Calculated properties

In experiments on ScNbO4 (monoclinic wolframite-type, P2/c), the band gap is 4.8 eV (powder, UV-vis diffuse reflectance).
Q: What does GW (G0W0 from PBE) give for ScNbO4 (P-4m2, No. 115)?
A: The calculated lowest direct bandgap is 3.221 eV.